First-principles data

Ca3TlN in Pm-3m; rev-vdW-DF2; volume 23.4 Å³/atom
MgCrO4 in C2/m, monoclinic; HSE06 hybrid DFT; volume 12.4 Å³/atom; vs experimental value: volume = 12.47 Å³/atom (diffraction)
SrCa3Sn4O12 in Pm, monoclinic; r2SCAN meta-GGA; volume 12.6 Å³/atom
epsilon1-Cu3Ge; r2SCAN meta-GGA; volume 12.4 Å³/atom
Y2Mn5Co12 in R-3m, rhombohedral; r2SCAN meta-GGA; volume 13.5 Å³/atom
BaNiOsO6 in P312, trigonal; r2SCAN meta-GGA; volume 14.6 Å³/atom
Zn3Hf2O7 in Cmc2_1, orthorhombic; HSE06 hybrid DFT; volume 11.4 Å³/atom
Na3BS3 in C2/c, monoclinic; r²SCAN+rVV10; volume 20.0 Å³/atom; vs experimental value: volume = 20.90 Å³/atom (diffraction)
pseudocubic Si3P4 in P-43m; r2SCAN meta-GGA; volume 18.7 Å³/atom
Ag2CdSiTe2Se2 in P1, triclinic; r2SCAN meta-GGA; volume 28.5 Å³/atom
Ba3GaO5 in Pnma, orthorhombic; r2SCAN meta-GGA; volume 17.7 Å³/atom
Ba2ZnS3 in Cmc2_1, orthorhombic, NM calculation; r2SCAN meta-GGA; volume 32.2 Å³/atom; vs experimental value: Ba2ZnS3 (Pnma): volume = 26.74 Å³/atom (diffraction)
Ca2MnO4 in I4/mmm; r2SCAN meta-GGA; volume 11.4 Å³/atom
Ag6VF12 in R-3, rhombohedral; r2SCAN meta-GGA; volume 15.0 Å³/atom
Al2GeS in Pna2_1, orthorhombic; r2SCAN meta-GGA; volume 21.9 Å³/atom
Zr5Sn3N in P63/mcm; r2SCAN meta-GGA; volume 19.9 Å³/atom